Calculated properties

compound  symmetry  system  theory  remark  result  expt.
In2CrMnO6  P1  -  r²SCAN+rVV10  -  largest spin moment on one atom 3.490 μB  -
strontium orthostannate (110)  Cmce, orthorhombic  10.4 Å film  GGA-PBEsol  -  calculated smallest direct gap 2.368 eV  bulk Sr2SnO4 (Cmce): optical gap 4.6 eV (roughly, at an unstated temperature, by optical absorption)
α′-Ag3In  Pm-3m  Bi substituting for In, 1 in 8  HISS  doubtful  density of states within about 0.4 eV of the Fermi level 0.279 states/eV per atom  -
IrAl$_{6}$Si$_{2}$ (10-10)  P-62m, hexagonal  5.8 Å film  mBEEF  -  calculated band gap 0.00 eV  -